Calculated properties

| Crystal | Space group | System | Method | Remark | Result | observed |
|---|---|---|---|---|---|---|
| Fe₃RuSi₄ | R3 | (0001)-plane biaxial strain: +0.5% | DFT (PBE) | - | strain energy 0.736 meV/atom; average in-plane stress (tensile positive) 2.145 GPa | - |
| AlGa₂As₃ | P3m1 | in the Ga₂AlP₃ lattice | DFT (PBE) | - | computed minimum direct energy gap 1.395 eV | - |
| Cu₃Ru | P6̄m2 | - | MACE-MPA-0 (machine-learned potential) | - | volume per atom 12.6 Å³ per atom | - |
| FeS | - | nanosheet, in the FeSe lattice | DFT (LDA) | doubtful | average DOS within approximately ±0.2 eV of the Fermi level 0.491 states/eV per atom | - |
| beta-SbO₂ | - | uniaxially strained by +1.6% along [001] | DFT (PBEsol) | - | maximum distance from Sb to its first-shell neighbors 2.223 Å; mean strain normal to the load axis -0.188 % | - |
| BaCO₃ | Pnma | - | PBEsol+D3 | - | effective mass of electrons 0.55 m0 | - |
| Ga₂La | P6/mmm | +1% (0001) biaxial strain, out-of-plane dimension fixed | DFT (PBEsol) | - | average DOS within approximately ±0.2 eV of the Fermi level 0.547 states/eV per atom; Fermi velocity averaged over the Fermi surface 4.639 10⁵ m/s; strain energy 2.857 meV/atom; average in-plane stress (tensile positive) 2.004 GPa | - |
| Ti₃HfC₂N₂ | Pmm2 | uniaxially strained by -1.5% along [010] | GFN1-xTB (tight binding) | - | strain energy 2.341 meV/atom; uniaxial tensile stress (negative in compression) -5.787 GPa | - |
| Pt₅Co₂Mn₃ | P2/m | under +1.12% shear between [001] and [010] | SevenNet-l3i5 (machine-learned potential) | - | strain energy 0.419 meV/atom; shear stress 0.855 GPa | - |
| MoSSe | P3̄m1 | - | DFT (LDA) | - | volume per atom 18.2 Å³ per atom | - |
| Ge3N4 | I-43d | -0.75% biaxial strain in the (110) plane | DFT (PBE) | - | effective mass of electrons 0.20 m0 | - |
| Pt₂Hf₂S₇Se | Cm | - | PET-MAD-S 1.6 (machine-learned potential) | without LO-TO splitting | highest phonon wavenumber at q = 0 (without LO–TO splitting) 336 cm⁻¹ | - |
| Pt₂Si₃ | P6₃/mmc | - | RPBE | - | average DOS within approximately ±0.2 eV of the Fermi level 0.311 states/eV per atom | - |
| CoTaB | Pmmn | - | DFT (PBE) | - | ΔH_f -0.62 eV/atom | - |
| Al₂In₄N₄AsP | Cm | - | DFT (PBEsol) | - | volume per atom 17.1 Å³ per atom | - |
| SnZrHf₂O₈ | P1 | uniaxially strained by +0.8% along [001] | DFT (r2SCAN) | - | volume per atom 11.7 Å³ per atom | - |
| BaHfP2 | R-3m | at 1.5 GPa | DFT (PBEsol) | - | volume per atom 23.1 Å³ per atom | - |
| Zn₆S₅Te | Cm | uniaxially strained by +1% along [100] | PET-OMAD-S (machine-learned potential) | - | strain energy 0.513 meV/atom; uniaxial tensile stress (negative in compression) 0.831 GPa | - |
| hcp Ru | - | (0001)-plane biaxial strain: +1% | DFT (PBE) | - | average DOS within approximately ±0.2 eV of the Fermi level 0.853 states/eV per atom; Fermi velocity averaged over the Fermi surface 6.195 10⁵ m/s; strain energy 5.276 meV/atom; average in-plane stress (tensile positive) 6.095 GPa | - |
| elpasolite AlNaK₂F₆ | - | (110)-plane biaxial strain: +2% | PET-OMat-S (machine-learned potential) | - | volume per atom 14.5 Å³ per atom | unstrained AlNaK2F6 (Fm-3m): volume = 13.36 Å³/atom (diffraction) |
| Pb2ZrNbO6 | R3m | - | SevenNet-0 (machine-learned potential) | - | volume per atom 14.6 Å³ per atom | - |
| FeSe | - | nanosheet, biaxial strain ε_∥ = +1% | WC | doubtful | average DOS within approximately ±0.2 eV of the Fermi level 0.675 states/eV per atom | - |
| HgCd₅Se₆ | Cm | uniaxially strained by +1.2% along [100] | DFT (PBEsol) | - | maximum distance from Se to its first-shell neighbors 2.665 Å; mean strain normal to the load axis -0.439 % | - |
| Sn3PbGe4Si4 | Cm | +1% uniaxial strain along [010] | DFT (PBEsol) | - | average DOS within approximately ±0.4 eV of the Fermi level 0.068 states/eV per atom; strain energy 0.708 meV/atom; uniaxial tensile stress (negative in compression) 0.938 GPa | - |